Q: What does HSE give for Zn3Te2Se (P3m1)?
A: The calculated least direct gap is 1.61 eV.

Q: What does r2SCAN give for CdTe:As ([As] = 10^17.2 cm⁻³, growth temperature 1000 °C, anion share 0.25) (remark: in holes, at the solubility limit)?
A: The log10 of the doping limit per cm³ is 20.02.

Task: estimate the r2SCAN (on a learned potential's structures, which DFT didn't relax again where its forces were small, with any size correction from that potential's own relaxations) result for hexagonal MgBa3Sb2O9 (P63/mmc, hexagonal).
Answer: migration barrier for O by vacancies 2.04 eV

Q: What does r²SCAN give for monoclinic Sc6LiK5Cl12F12 (001) (P21, monoclinic)?
A: The surface energy is 0.24 J/m².

Q: What does PBEsol give for SiC: 4H-SiC with 3 Cl and 1 Si added, in charge state +2, structure 1e558a?
A: The energy from the start is -3.46 eV.

Q: What does r2SCAN give for a crystal of SnO with sodium doping of 10^18.85 per cm³, thermally annealed at 275 °C following 295 °C growth at anion share 1 under hydrogen at 10^−2.5 bar (remark: hydrogen from H2 or its compound with the anion, whichever gives it the lower chemical potential)?
A: The log10 of the holes per cm³ is 19.38 and the supersaturation is -0.0363 eV.

Q: What does r²SCAN give for orthorhombic RhNiNd2C4 (Pmm2, orthorhombic) (remark: 4f moments left out)?
A: The net magnetic moment is 0.00 μB per atom.

Task: estimate the r²SCAN result for the (0001) surface of La3CuBeS6 (P63) (remark: may be polar).
Answer: surface energy 0.52 J/m²

Q: What does PBEsol give for the defect of charge −1 in silicon comprising 1 added O, 1 added H and 1 missing Si (geometry 28529f)?
A: The energy from the start is -1.88 eV.

Q: What does r²SCAN give for NdMg2Ni (Cmcm)?
A: The formation energy is -0.20 eV per atom.

Task: estimate the r2SCAN+rVV10 result for perovskite HfSrS3 (Pnma, orthorhombic).
Answer: calculated least direct gap 1.79 eV

Task: estimate the HSE06+D3 result for monoclinic SnBaI4 (C2/m, monoclinic).
Answer: calculated least direct gap 2.91 eV, density 4.85 g/cm³ and energy above competing phases 75 meV/atom

Task: estimate the r²SCAN result for V4Cr8B16H (Cmm2) (no spin).
Answer: formation energy -0.51 eV per atom

Task: estimate the r2SCAN+rVV10 result for tetragonal Ce2N2Te (001) (I4/mmm, tetragonal).
Answer: surface energy 0.84 J/m²

Q: What does r²SCAN give for trigonal ZnPb3Si5O14 (P321, trigonal)?
A: The calculated band gap is 3.42 eV.

Task: estimate the r2SCAN, of the electrons alone, at long wavelengths result for rhombohedral Sc2LiNaO4 (R-3m, rhombohedral).
Answer: refractive index 1.921 and birefringence 0.248

Experiment gives AlNaSiO4 (nepheline, P63) a formation enthalpy of -497 kcal/mol (298 K).
Q: What does r²SCAN give for calcium ferrite-type AlNaSiO4?
A: The formation energy is -2.81 eV per atom.

Q: What does DFT-LDA give for HfSiO4 (I41/amd)?
A: The net magnetic moment is 0.00 μB per atom.

Q: What does GGA-PBEsol give for monoclinic UTl3KO5 (P2/m, monoclinic)?
A: The volume is 19.3 Å³ per atom.

Q: What does r²SCAN give for tetragonal SnCdNi2Er4 (I4/mcm, tetragonal) (remark: 4f moments left out)?
A: The largest atomic moment is 0.02 μB and the size of the spin polarisation at Fermi level is 13 %.

Task: estimate the r2SCAN+rVV10 result for orthorhombic Si2N3H (Cmc21, orthorhombic).
Answer: density 2.77 g/cm³, energy above competing phases -15 meV/atom and cohesive energy 5.53 eV/atom

Q: What does r2SCAN+rVV10 give for the (100) surface of orthorhombic BeSiN2 (Pna21)?
A: The surface energy is 2.85 J/m².

In experiments on NbNaO3 (R-3), the volume is 12.83 Å³/atom (diffraction).
Task: estimate the r2SCAN+rVV10 result for ilmenite-type NbNaO3 (R-3, rhombohedral).
Answer: volume 12.6 Å³ per atom

Task: estimate the r2SCAN+rVV10 result for orthorhombic ThCaSi2 (Pmmn, orthorhombic).
Answer: formation energy -0.64 eV per atom

Q: What does the study of a defect in DD-RSH-CAM (on r2SCAN's structures) give for interstitial H in RbLiZnO2 (I-4m2)?
A: The interstitial hydrogen's donor level below the conduction-band bottom, by DD-RSH-CAM is 0.77 eV, the defect's acceptor level by DD-RSH-CAM, above the valence-band top is 5.12 eV and the defect's deepest level by DD-RSH-CAM, from the nearer band edge is 0.77 eV.

Q: What does an optimally tuned hybrid with spin-orbit coupling give for Sr3Be4N4Te (I4/mcm)?
A: The calculated band gap is 2.53 eV.

Q: What does HSE give for Rb2ZnSnTe4 (I-42m)?
A: The calculated least direct gap is 1.81 eV.

Q: What does r2SCAN+rVV10 give for hexagonal LaH2 (0001) (P63mc, hexagonal)?
A: The surface energy is 0.63 J/m².

Task: estimate the r²SCAN result for hexagonal Al5CuSr3 (P-62m, hexagonal).
Answer: formation energy -0.20 eV per atom

Q: What does r2SCAN give for diamond (C) with 10^19 cm⁻³ of boron incorporated during growth at 1700 °C?
A: The log10 of the holes per cm³ is 17.80 and the supersaturation is -1.06 eV.

Q: What does r²SCAN give for the (111) surface of famatinite Cu3SbS4 (I-42m)?
A: The surface energy is 0.34 J/m².

Q: What does r2SCAN+rVV10 give for cubic Pt4KRb (F-43m, cubic)?
A: The volume is 19.6 Å³ per atom.